DFT results

Li4Zn4As3P (space group P-43m) by PET-OMAD-S (machine-learned potential) -> volume per atom 16 Å^3/atom
sellaite (MgF2) by SevenNet-0 (machine-learned potential) -> volume per atom 11 Å^3/atom [measured: volume = 10.87 Å³/atom (diffraction)]
SrTa2NbC6 (space group Cm) by DFT (PBE) -> volume per atom 13 Å^3/atom
BaSrTiSnO6 (space group Pmmm) by LDA+U -> volume per atom 13 Å^3/atom
LaYTa2O8 (space group P2) by DFT (PBEsol) -> volume per atom 13 Å^3/atom
BaSrCu4O4 (space group I-4m2) by PBEsol+U -> volume per atom 15 Å^3/atom
TiW6 (space group Fmmm) by MACE-MPA-0 (machine-learned potential) -> volume per atom 16 Å^3/atom
Hf2SiGeO8 (space group Fmm2) by DFT (PBEsol) -> volume per atom 25 Å^3/atom
Na2MgS2 (space group P-4m2) by MACE-MPA-0 (machine-learned potential) -> volume per atom 26 Å^3/atom
Pd7Ga3 (space group C2/m) by MACE-MPA-0 (machine-learned potential) -> volume per atom 15 Å^3/atom
MnCoPb (space group P63/mmc) by PET-OMat-S (machine-learned potential) -> volume per atom 16 Å^3/atom
Pb3SiGe4 (space group P-43m) by PET-OMat-S (machine-learned potential) -> volume per atom 30 Å^3/atom
InSn3 (space group I4/mmm) by DFT (PBE) -> volume per atom 28 Å^3/atom
Hf2ZrSSe5 (space group Cm) by r2SCAN+D3(BJ) -> volume per atom 25 Å^3/atom
NaLi3Nb4N8 (space group R-3m) by MACE-MPA-0 (machine-learned potential) -> volume per atom 11 Å^3/atom
Nb3VN4 (space group P-6m2) by MACE-MPA-0 (machine-learned potential) -> volume per atom 10 Å^3/atom